First-principles data

HSE06@PBE predicts that the (11-20) face of ordered KBeAs0.5P0.5 (P-6m2, hexagonal) (7.6 Å thick film) has a valence band maximum below the vacuum level of 4.14 eV.
PW91 gives a (010) film of ordered Mg0.5Zn0.5O (~11 Å thick ({10-10} of the parent hexagonal lattice), outermost Mg replaced by Sn) a valence band maximum below the vacuum level of 5.39 eV.
DFT (LDA) gives a sheet of ZrSn2S6 (C2/m) (2 layers) a valence band maximum below the vacuum level of 6.77 eV.
MS2 gives the (110) face of 3C-GaP (7.7 Å thick film) a valence band maximum below the vacuum level of 5.63 eV. Experimentally, the (110) surface of GaP (F-43m) has an ionisation energy of 6.01 eV ((110) face).